DFT results

orthorhombic Rh4Ni (001) surface (Immm), 13.2 Å thick film | MS0 (remark: doubtful: it includes the strain energy of another functional's geometry) | specific surface energy 2.75 J/m2
AgTe3I (Pmna) | r²SCAN | lattice parameter a 16.45 angstrom | unit cell dimension b 4.966 angstrom | c lattice constant 8.892 angstrom [measured: a = 16.23, b = 4.696, c = 8.805 Å (diffraction, on the paper's own axes)]
YIr2GaSi (P4/nmm) | HSE06 (remark: doubtful: it includes the strain energy of another functional's geometry) | formation energy per atom -1.11 eV/atom
ilmenite-type ZnSnO3, sodium at the zinc position (Na(Zn)), 1 of 8 replaced | LDA | net μ_spin per cell 0.998 μB | highest spin magnetic moment among all atomic sites 0.039 μB
orthorhombic Pd2Bi (110) surface (Cmc21), 10.1 Å thick film | HSE06 | DOS within ~0.2 eV of EF 0.422 states/eV per atom
monoclinic In3Al6B2C (C2/m) | HSE06 | DOS within ~0.4 eV of EF 0.232 states/eV per atom
tetragonal SrGeP2 (I-42d) | HSE06 | calculated largest energy gap near the Fermi level 1.354 eV | calculated gap between the highest occupied and lowest unoccupied levels 1.354 eV
cubic SrLaCoH6 (F-43m), neutral lanthanum self-interstitial (La(i)), supercell of 36 atoms | PBEsol (remark: doubtful) | net μ_spin per cell 6.161 μB
trigonal SrCa2N2 (11-20) surface (P-3m1), 5.9 Å thick film | PBEsol+D3 | EA 1.50 eV
trigonal Ru7Rh2Ni (P3m1) | PBEsol | C33 612.2 GPa | C44 138.4 GPa | Voigt-Reuss-Hill Poisson ratio ν_VRH 0.273
monoclinic Ag2HgSiS3Te (010) surface (Cm), 4.0 Å thick film | r²SCAN | ionization energy 5.65 eV
trigonal Y3NiSn5 (P31m), neutral tin-site vacancy (V(Sn)) (9-fold site), 27-atom cell, μi = μi(pure element) | r²SCAN | defect formation energy 0.50 eV
hexagonal Ta2MoN3 (P-62m), neutral nitrogen-site vacancy (V(N)), 36-atom cell, μi = μi(pure element) | HSE06 (remark: doubtful: it includes the strain energy of another functional's geometry) | defect formation energy 2.15 eV
rhombohedral K3Ag3Sb2 (R-3m), neutral silver-site vacancy (V(Ag)), supercell of 32 atoms | r²SCAN | net μ_spin per cell 1 μB | highest spin magnetic moment among all atomic sites 0.189 μB
hexagonal LaPdPb (10-10) surface (P-62m), 20.1 Å thick film | r²SCAN | specific surface energy 1.02 J/m2
monoclinic PtPdSi (Pm), arsenic at the silicon position (As(Si)) (site 3 of 3), 1 of 12 replaced | r2SCAN+D3(BJ) | DOS within ~0.4 eV of EF 0.176 states/eV per atom
rhombohedral CdAt2 (R-3m), atomically thin sheet, 1 layer thick | rVV10 | ionization energy 5.87 eV
monoclinic Cu2SnTe3 (Cm) | PBEsol | DOS within ~0.4 eV of EF 0.235 states/eV per atom
orthorhombic TaW2Mo (Immm), neutral antisite tungsten on the tantalum sublattice (W(Ta)), 36-atom cell, μi = μi(pure element) | r2SCAN+SOC (remark: doubtful: it includes the strain energy of another functional's geometry) | defect formation energy 0.38 eV
trigonal V3CrAl2C2 (11-20) surface (P3m1), 5.7 Å thick film | PBEsol | work function φ 4.03 eV
Ra2ScWO6 (Fm-3m) | r²SCAN | lattice parameter a 8.284 angstrom
monoclinic MgTiTa2O8 (C2), neutral oxygen-site vacancy (V(O)) (next to 2 Ta and 1 Ti), 48-atom cell, μi = μi(pure element) | r2SCAN+D3(BJ) (remark: doubtful: it includes the strain energy of another functional's geometry) | defect formation energy 5.76 eV
PdSn, (110) surface slab, thickness ≈ 10 Å, Ge substituted for the outermost Sn | PBEsol | DOS within ~0.2 eV of EF 0.376 states/eV per atom
tetragonal BaMnRuP2 (100) surface (I-4m2), 3.9 Å thick film | rMS-RPBEl | DOS within ~0.2 eV of EF 0.528 states/eV per atom | spin polarization near the Fermi level 24.84 % | highest spin magnetic moment among all atomic sites 3.489 μB
Sr2Ir, (110) surface slab, thickness ≈ 8 Å, Pt substituted for the outermost Ir | PBEsol+SOC | work function φ 2.76 eV
Ti6NiAg3Al2 (I4mm) | MACE-MPA-0 (machine-learned potential) | Hill shear modulus 45.45 GPa | Young's modulus (Voigt–Reuss–Hill average) 121.7 GPa | highest Γ-point phonon frequency of the simulation cell 315.9 cm⁻¹ | ΔH_mix relative to Ti3Ni2Al (P4/mmm) and Ti3Ag2Al (P4/mmm) 25.45 meV per atom | Voigt-Reuss-Hill Poisson ratio ν_VRH 0.339 | longitudinal wave velocity of the polycrystalline aggregate 5.496 km/s
orthorhombic Y5Ge3 (Fmmm), indium at the germanium position (In(Ge)) (9-fold site), 1 of 12 replaced | r²SCAN | DOS within ~0.4 eV of EF 0.861 states/eV per atom
Ti6IrCo (I4/mmm), (100) surface, 8.5 Å film | r²SCAN (remark: doubtful) | ⟨dNN⟩ 2.598 angstrom | slab thickness between the outermost nuclei 6.436 angstrom | minimum interatomic distance 2.513 angstrom
SrCa3Rh (P-1) | r²SCAN | formation energy per atom -0.21 eV/atom
Mg2HfTiN4 (P2/m), neutral Mg vacancy (site 1 of 2), 32-atom cell, from the pure elements | r²SCAN | defect formation energy 5.63 eV
tetragonal ordered MoGe0.75Si1.25 (P4mm), niobium at the molybdenum position (Nb(Mo)) (site 4 of 4), 1 of 16 replaced | r²SCAN | substitutional energy -0.05 eV
AgAl5 (P4/mmm) | r2SCAN+SOC | DOS within ~0.4 eV of EF 0.349 states/eV per atom